Calculated properties

Ag3TaS4 (P-43m)
functional: r2SCAN meta-GGA
average volume per atom: 28.1 Å³ per atom

Mn-Fe-Co compound MnFe<sub>2</sub>Co<sub>3</sub> (P-3m1)
functional: r2SCAN meta-GGA
density: 8.27 g cm⁻³
E<sub>hull</sub> (compound itself excluded from the hull): 0 meV/atom
E<sub>coh</sub>: 4.68 eV atom⁻¹
total density of states (TDOS) at E<sub>F</sub>: 0.15 per eV per atom

actinium iridium oxide Ac<sub>6</sub>IrO<sub>12</sub> (R-3)
functional: r2SCAN meta-GGA
net magnetization: 0.00 μB/atom

Na3LiGa4Se6 (C2/m)
functional: the study of doping limits (r²SCAN+rVV10, against HSE06's band edges)
n-type doping limit below the conduction band minimum: 0.95 eV
VBM-referenced Fermi energy at the hole-doping limit: 0.62 eV

zirconium tantalum boride ZrTa<sub>2</sub>B<sub>4</sub> (Immm), (017) slab
functional: r2SCAN meta-GGA
workfunction: 4.15 eV

Ga<sub>4</sub>Sb<sub>3</sub>N (P-43m)
functional: r2SCAN meta-GGA
net magnetization: 0.00 μB/atom

molybdenum diselenide (P6<sub>3</sub>/mmc)
functional: HSE06+D3
calculated direct band gap: 2.01 eV
calculated E<sub>g</sub>^SOC: 1.11 eV
density: 7.46 g cm⁻³
E<sub>hull</sub> (compound itself excluded from the hull): -240 meV/atom
experiment: smallest direct gap 1.47 eV (single crystal, optical absorption), band gap 1.14 eV (2H, single crystal, 300 K, photoluminescence), density 6.9 g/cm³ (2H)

calcium copper fluoride CaCuF<sub>4</sub> (I4/mcm)
functional: r²SCAN+U
largest atomic magnetic moment: 0.79 μB
magnetisation μ<sub>0M</sub>: 0.00 T
E(lowest non-FM order) − E(FM): -1 meV per magnetic atom

Ca-Rh-Zn compound Ca<sub>2</sub>RhZn (P2<sub>1</sub>/m)
functional: r2SCAN meta-GGA
enthalpy of formation: -0.42 eV atom⁻¹

fergusonite-type neodymium tantalate
functional: HSE06 hybrid DFT
remark: 4f levels left out
calculated band gap: 5.69 eV

Sr-Ga compound Sr<sub>5</sub>Ga<sub>3</sub> (I4/mcm)
functional: r2SCAN meta-GGA
bulk modulus B: 26 GPa

Ti<sub>2</sub>GeSi<sub>3</sub> (C222<sub>1</sub>), N interstitial defect
functional: r2SCAN meta-GGA
interstitial nitrogen binding energy: -0.33 eV
volume occupied by a single inserted N atom: 8.4 Å^3
Δμ<sub>tot</sub> of the cell upon incorporation of a single N atom: 0.00 μB

Sc-Os-Au compound Sc<sub>2</sub>OsAu (Fm-3m), (110) slab
functional: r²SCAN+rVV10
E<sub>surf</sub>: 1.81 J/m2

molybdenum (Pm-3n)
functional: r²SCAN+rVV10
enthalpy of formation: 0.11 eV atom⁻¹

PZT 80/20 (Cm), (010) slab
functional: r2SCAN meta-GGA
E<sub>surf</sub>: 1.16 J/m2

X2-YSO (C2/c), (20-1) slab
functional: r2SCAN meta-GGA
remark: about 0.6 eV more on a face of like energy
electron affinity at the semilocal level: 1.27 eV
semilocal ionization energy: 6.73 eV

thallium cadmium tin telluride Tl<sub>2</sub>CdSnTe<sub>4</sub> (I-42m)
functional: r²SCAN+rVV10
enthalpy of formation: -0.39 eV atom⁻¹

Y-Ni-Al compound YNiAl (P-62m)
functional: the RPA on formation and cohesion (on r²SCAN's orbitals)
ΔE<sub>f</sub>^RPA: -0.62 eV atom⁻¹
RPA atomization energy per atom: 4.54 eV atom⁻¹

SrBiVO5 (P-1), (10-2) surface
functional: r²SCAN+rVV10
E<sub>vac</sub> − E<sub>VBM</sub>: 6.62 eV

Li2SrSiO4 (P3121)
functional: HSE06 hybrid DFT
average volume per atom: 11.3 Å³ per atom

Ba-Cu compound BaCu (R-3m)
functional: rev-vdW-DF2
sliding energy barrier: 1.12 meV/Å^2
interlayer sliding barrier (at the harder gap if there are two): 1.12 meV/Å^2

zinc-blende indium arsenide
functional: r²SCAN+rVV10
density: 5.60 g cm⁻³
E<sub>hull</sub> (compound itself excluded from the hull): -274 meV/atom
E<sub>coh</sub>: 3.21 eV atom⁻¹
experiment: density 5.66 g/cm³ (300 K), cohesive energy 145 kcal/mol, or 3.14 eV per atom (four-coordinate structure)

TlTeF<sub>5</sub> (Pnma)
functional: HSE06 hybrid DFT
calculated band gap: 5.78 eV

lithium barium yttrium oxide LiBaYO<sub>3</sub> (Cmcm)
functional: r²SCAN+rVV10
net magnetization: 0.00 μB/atom

AgPS<sub>3</sub> (C2/m)
functional: r²SCAN+rVV10
density: 3.72 g cm⁻³
E<sub>hull</sub> (compound itself excluded from the hull): -1 meV/atom
E<sub>coh</sub>: 3.43 eV atom⁻¹

titanium telluride TiTe<sub>5</sub> (Cmcm), (010) slab
functional: r²SCAN+D4
workfunction: 4.48 eV

Hf2In (I4/mcm), (101) surface
functional: r²SCAN+rVV10
workfunction: 4.07 eV

GeAsSe (Pnna)
functional: r²SCAN+rVV10
formation energy of a surface Se vacancy: 1.65 eV

barium metasilicate (P2<sub>1</sub>/c)
functional: HSE06 hybrid DFT
calculated direct band gap: 6.57 eV

cobalt gallium germanide Co<sub>4</sub>Ga<sub>3</sub>Ge (Im-3m), no spin
functional: r2SCAN meta-GGA
enthalpy of formation: -0.07 eV atom⁻¹

Bi<sub>3</sub>Te<sub>2</sub>S (P-3m1), F interstitial defect
functional: a hydrogen-like model (on r²SCAN+rVV10's band mass)
remark: a hydrogen-like estimate
acceptor level above the VBM: 0.00 eV
depth of the deepest CTL from the closest band edge: 0.00 eV

Ag2CdSnTe4 (I-42m), start: HSE06
functional: G0W0 from HSE06
lowest direct HSE06+G0W0 bandgap: 0.79 eV
E<sub>g</sub>^dir − E<sub>g</sub> (HSE06+G0W0): 0.00 eV